First-principles data

## face-centered cubic Nb
DFT-PBEsol results
remark: doubtful: the cell is unstable against strain in DFT
stiffness matrix element C11: -28.05 GPa
stiffness matrix element C12: 277.5 GPa
stiffness matrix element C44: -65.31 GPa

## AgIn2Sn (R3m)
SevenNet-l3i5 (machine-learned potential) results
stiffness matrix element C11: 31.27 GPa
stiffness matrix element C12: 69.59 GPa
stiffness matrix element C13: 32.83 GPa
stiffness matrix element C33: 35.02 GPa
stiffness matrix element C44: -11.66 GPa

## GaCu2 (I4/mmm)
PET-MAD-S 1.6 (machine-learned potential) results
stiffness matrix element C11: 120.4 GPa
stiffness matrix element C12: 123.0 GPa
stiffness matrix element C13: 108.3 GPa
stiffness matrix element C33: 164.1 GPa
stiffness matrix element C44: 84.04 GPa

## GeSSe (P3m1)
PBE+D3(BJ) results
remark: doubtful
stiffness matrix element C11: 121.2 GPa

## ordered Cd0.25Mg0.75S0.5Se0.5 (P3m1), at 8 GPa
MACE-MPA-0 (machine-learned potential) results
stiffness matrix element C11: 87.55 GPa
stiffness matrix element C12: 76.96 GPa
stiffness matrix element C13: 63.55 GPa
stiffness matrix element C33: 101.6 GPa
stiffness matrix element C44: 1.95 GPa

## MgWO4 (I41/amd)
DFT-PBE results
remark: doubtful: the cell is unstable against strain in DFT
stiffness matrix element C11: 68.19 GPa
stiffness matrix element C12: 187.4 GPa
stiffness matrix element C13: 73.16 GPa
stiffness matrix element C33: 73.29 GPa
stiffness matrix element C44: -8.62 GPa

## RbCaInP2 (P-4m2)
DFT-PBE results
stiffness matrix element C11: 46.14 GPa
stiffness matrix element C12: 17.43 GPa
stiffness matrix element C13: 8.94 GPa
stiffness matrix element C33: 35.39 GPa
stiffness matrix element C44: -2.80 GPa

## rock-salt ZrN (Fm-3m)
DFT-PBEsol results
remark: doubtful
stiffness matrix element C11: 589.3 GPa
Poisson's ratio (Voigt–Reuss–Hill average): 0.253
vL (polycrystal): 8.079 km s⁻¹
measured: C11 = 471 GPa (295 K, neutron scattering), Poisson's ratio = 0.25